Computed values

- ScZr2Po4Te2 (#10): r2SCAN+rVV10 atomic volume 32.2 A^3/atom
- CaTiB4 (#191): DFT-PBE atomic volume 10.2 A^3/atom
- RhO2H (#166): r2SCAN+rVV10 atomic volume 9.1 A^3/atom
- ZnS (#12): DFT-r2SCAN atomic volume 20.0 A^3/atom; vs measured: ZnS (8-layer polytype, P63mc): volume = 19.71 Å³/atom (diffraction)
- Na2CeO3 (#12): r2SCAN+rVV10 atomic volume 14.0 A^3/atom
- tetragonal Rb2TeBr6 (I4/m): r2SCAN+rVV10 atomic volume 34.1 A^3/atom
- Na2BaMg(PO4)2 (P-3): DFT-r2SCAN atomic volume 12.1 A^3/atom; vs measured: volume = 12.17 Å³/atom (diffraction)
- Ta3N4H (#164), no spin: r2SCAN+rVV10 atomic volume 10.2 A^3/atom
- CaScSn (#139): DFT-PBE atomic volume 28.5 A^3/atom
- Ga2CrO6 (#162): r2SCAN+rVV10 atomic volume 9.3 A^3/atom
- GaAlS3 (#164): r2SCAN+D4 atomic volume 20.0 A^3/atom
- SrNiGe (Pnma): DFT-r2SCAN atomic volume 22.5 A^3/atom; vs measured: volume = 22.71 Å³/atom (293 K, diffraction)